## Pd₅Si (No. 12)
r²SCAN results
interband ε2 (3 eV): 10
interband ε2 (5 eV): 5.2

## Y3Au2 (P4/mbm)
r²SCAN results
volume: 25.3 Å³ per atom
experiment: volume = 25.38 Å³/atom (293 K, diffraction)